Calculated properties

compound, space group, case, measured, functional, remark, result
CsH₅K₂Na₂, C2/m, -, -, LDA, -, calculated lowest direct band-gap energy E_dir 2.070 eV
Ge₄Se₂SnTe₃, Cm, -, -, BLYP, doubtful: the gap is so narrow that the bands may be inverted, hole effective mass mh* harmonically averaged over directions 0.105 m₀
Ba₂O₆SnZr, Fm3̄m, -, -, PBEsol, without LO-TO splitting, highest optical phonon frequency at Γ 767 1/cm
GaInN₆Y₄, P2/m, -, -, PBEsol, -, K0 174 GPa
Cd₄SSe₂Te, Pm, -, -, PET-OMat-S (machine-learned potential), without LO-TO splitting, highest optical phonon frequency at Γ 239 1/cm
zinc silicon nitride (ZnSiN₂), R3̄m, -, -, PBEsol, -, single-crystal elastic constant C13 102.7 GPa; single-crystal elastic constant C33 500.0 GPa; single-crystal elastic constant C44 65.83 GPa; Poisson's ratio (Voigt–Reuss–Hill average) 0.284; polycrystalline P-wave velocity 8.442 km s⁻¹; vt (polycrystal) 4.639 km s⁻¹
FeHfNiSi₂, I4̄m2, -2.4% uniaxial strain along [001], -, AM05, -, volume 13.1 Å3/atom
TiRuAl2, Fm-3m, -, -, HSE06, -, magnetization M 0.09 μB/atom
Ba₂OP₂Pb₂, I4/mmm, -, -, SCAN, -, electronic DOS in a window of about ±0.2 eV centered on the Fermi energy 0.129 states/eV per atom
half-Heusler TaFeSb, F-43m, -, band gap 0.53 eV (room-temperature FTIR reflectance), MS1, -, calculated Eg 0.92 eV
Ru3ZnSiGe, I4/mmm, -, -, r2SCAN, -, crystallographic density Dx 9.902 g/cm^3; mean nearest-neighbour distance 2.521 angstrom; a-axis lattice constant 4.185 angstrom; c-axis lattice parameter 17.97 angstrom; Si–neighbour distance averaged over the 8 closest atoms 2.540 angstrom; Ge–neighbour distance averaged over the 8 closest atoms 2.538 angstrom
PbGaAlSe4, P4/nbm, -, -, HSE06, -, min. optical phonon freq. at Γ (imag. as negative) 14.48 1/cm
CGaMo₂, P6̄m2, -, -, PBEsol+DMFT, -, largest lasting magnetic moment of any d shell in the paramagnetic regime 0.106 Bohr magnetons; largest unscreened (instantaneous) d-shell local moment 1.752 Bohr magnetons; mass enhancement m*/m 1.131
MgAu5, P-62m, -, -, HSEsol, -, volume 17.0 Å3/atom
Fe₃Si₂W, P4/mmm, -0.75% uniaxial strain along [100], -, HSE12, -, electronic DOS in a window of about ±0.2 eV centered on the Fermi energy 0.235 states/eV per atom; energy difference ΔE with respect to the unstrained lattice 0.815 meV per atom; longitudinal stress in uniaxial tension (+) or compression (−) -3.602 GPa
barium platinate (BaPtO₃), C2/m, -, -, DD-PBE0, -, calculated Eg 3.89 eV